Computed values

crystal	space group	case	expt.	method	volume per atom [Å³ per atom]
AgAuO2	Cmcm	-	-	hybrid DFT (HSE06)	16.1
ordered Hf0.5Zr0.5RuSb	P-4m2	+1.2% uniaxial strain along [110]	-	DFT (r2SCAN)	20.9
YPdZn	Cmcm	-	-	r2SCAN+SOC	19.4
Cd4Sb3AsBr4	Cm	-	-	rVV10	31.0
Y2CS	P63/mmc	-	-	DFT (r2SCAN)	19.2
ZnSeF	C2	-	-	hybrid DFT (HSE06)	22.8
AsP7	P1	-	-	r2SCAN+D3(BJ)	20.0
Au5Ag	P-62m	-	-	DFT (LDA)	16.6
zinc-blende GaN	F-43m	at 8 GPa	GaN (P63mc) at ambient pressure: volume 11.52 Å³/atom (diffraction)	PET-OMat-S (machine-learned potential)	11.3
chalcopyrite CuBSe2	I-42d	-	-	DFT-PBEsol	16.6
KAgF6	R-3m	-	-	DFT (LDA)	13.3
Pd5AgS	P4/mmm	-	-	HISS	15.4
Cu3Au-type Pt3Pb	-	-	volume 16.71 Å³/atom (diffraction)	PET-MAD-S 1.6 (machine-learned potential)	17.3
AlBAs2	P-4m2	-1% biaxial strain in the (001) plane	-	DFT (r2SCAN)	17.9
ordered AgGaS0.5Se1.5	R3m	-	-	r2SCAN+D3(BJ)	22.4
zinc-blende CdTe	F-43m	-	volume 34.01 Å³/atom (diffraction)	SCAN	34.8
LiBC	P-6m2	-	-	DFT (r2SCAN)	7.7
ZnTlAlS3Te	P1	-	-	r2SCAN+rVV10	24.9
Sc2SnO5	Cmc2_1	-	-	r2SCAN+rVV10	11.7
Ni2B	I4/mcm	+2.4% uniaxial strain along [001]	unstrained Ni2B (I4/mcm): volume 8.82 Å³/atom (diffraction)	HISS	8.5
HfTi2S6	P-31m	-1.5% biaxial strain in the (0001) plane	-	HSE06+D3(BJ)	18.6
ZrPdSi	P-6m2	-	-	DFT (LDA)	16.0
C2F6S	P21/m	at 4 GPa	-	PET-MAD-S 1.6+D3(BJ) (machine-learned potential)	11.3
LaYPd2	P4/mmm	-	-	DFT (r2SCAN)	23.0